First-principles data

ZrNi5 (F-43m, no. 216) by DFT-r2SCAN (remark: doubtful) -> DOS near EF (about ±0.4 eV) 0.973 states/eV per atom
Ti5Ge3 (P63/mcm), neutral C interstitial, 32-atom cell by DFT-PBE -> DOS near EF (about ±0.4 eV) 0.697 states/eV per atom
NbW3Se7S (Pm, no. 6) by GFN1-xTB (tight binding) (remark: doubtful: it relaxed to a cell whose proportions differ from the given one's by over 8%) -> DOS near EF (about ±0.4 eV) 0.407 states/eV per atom, mixing enthalpy with respect to Pm NbW3Se8 and Pm NbW3S8 -10.20 meV atom⁻¹
TiN (I4/mmm, no. 139), (001) biaxial strain, ε∥ = +3.6% by DFT-PBE -> DOS near EF (about ±0.4 eV) 0.467 states/eV per atom
RuCu2Al6 (P-3m1, no. 164) by DFT-PBEsol -> DOS near EF (about ±0.4 eV) 0.381 states/eV per atom
ScZn12 (C2/m, no. 12) by DFT-PBEsol -> DOS near EF (about ±0.4 eV) 0.238 states/eV per atom
Zr2Co21B6 (Fm-3m), neutral O interstitial, 29-atom cell by DFT-PBEsol -> DOS near EF (about ±0.4 eV) 1.063 states/eV per atom, spin polarization P close to the Fermi level -43.96 %, total spin moment per cell 22.34 Bohr magnetons, largest local magnetic moment (spin contribution) 1.483 Bohr magnetons
Si2CGe (Pmm2), P substituting for Si (next to 4 Ge), 12.5% P by DFT-PBEsol -> DOS near EF (about ±0.4 eV) 0.211 states/eV per atom
BaCuZnAs2 (I-4m2, no. 119), Hf dopant on a Ba site, 1 out of 5 by DFT-PBE -> DOS near EF (about ±0.4 eV) 0.303 states/eV per atom
CoNiSi4 (R-3m), Ru substituting for Co, 1 in 4 by DFT-PBEsol -> DOS near EF (about ±0.4 eV) 0.230 states/eV per atom
half-Heusler MnAuSb by DFT-PBE (remark: not the ground state) -> DOS near EF (about ±0.4 eV) 0.467 states/eV per atom, spin polarization P close to the Fermi level -36.52 %, largest local magnetic moment (spin contribution) 4.052 Bohr magnetons; vs expt.: ordered moment = 4.2 μB (for Mn)
WAlBi (I4mm, no. 107), neutral antisite Bi on the W sublattice, simulation box of 27 atoms by AM05 -> DOS near EF (about ±0.4 eV) 0.388 states/eV per atom
MgCu2ZrC2 (P4/mmm, no. 123), neutral Cu vacancy defect, simulation box of 24 atoms by revTPSS -> DOS near EF (about ±0.4 eV) 0.475 states/eV per atom
FeNiB2 (P21/m, no. 11) by DFT-PBE -> DOS near EF (about ±0.4 eV) 0.482 states/eV per atom
Zr2CSe (R-3m, no. 166), Hf dopant on a Zr site, 1 out of 14 by DFT-PBE (remark: doubtful) -> DOS near EF (about ±0.4 eV) 0.312 states/eV per atom
LiPd2Sb (Fm-3m), neutral Li-on-Pd antisite, 32-atom cell by DFT-PBE -> DOS near EF (about ±0.4 eV) 0.426 states/eV per atom
HfZrTiN3 (P3m1, no. 156), neutral Ti vacancy defect, simulation box of 24 atoms by DFT-r2SCAN -> DOS near EF (about ±0.4 eV) 0.283 states/eV per atom
ordered Sn0.25Si1.25Ge0.5C (P3m1, no. 156) by GFN1-xTB (tight binding) -> DOS near EF (about ±0.4 eV) 0.139 states/eV per atom
ordered Hf0.75Zr0.25N (Pm-3m, no. 221), neutral Zr vacancy defect, simulation box of 32 atoms by DFT-PBE -> DOS near EF (about ±0.4 eV) 0.307 states/eV per atom
Ti3Nb2CN4 (Cm, no. 8), Ta dopant on a Nb site (next to 2 C and 4 N), doped with 25% tantalum by r2SCAN+SOC -> DOS near EF (about ±0.4 eV) 0.385 states/eV per atom
CsNa4Ba (P-6m2, no. 187) by DFT-PBE -> DOS near EF (about ±0.4 eV) 0.760 states/eV per atom
YFeNiPt3 (P-6m2, no. 187) by DFT-PBEsol -> DOS near EF (about ±0.4 eV) 1.011 states/eV per atom, spin polarization P close to the Fermi level -18.83 %, largest local magnetic moment (spin contribution) 2.619 Bohr magnetons
Ge3Sn (P-4m2), neutral Ge vacancy (next to 4 Ge), 32-atom cell by DFT-r2SCAN -> DOS near EF (about ±0.4 eV) 0.263 states/eV per atom
CaCu5-type YCo5 by DFT-PBE -> DOS near EF (about ±0.4 eV) 1.440 states/eV per atom, spin polarization P close to the Fermi level -71.97 %, largest local magnetic moment (spin contribution) 1.529 Bohr magnetons; vs expt.: ordered moment = 1.72 μB (CaCu5 type, for Co, 3g site, neutron diffraction)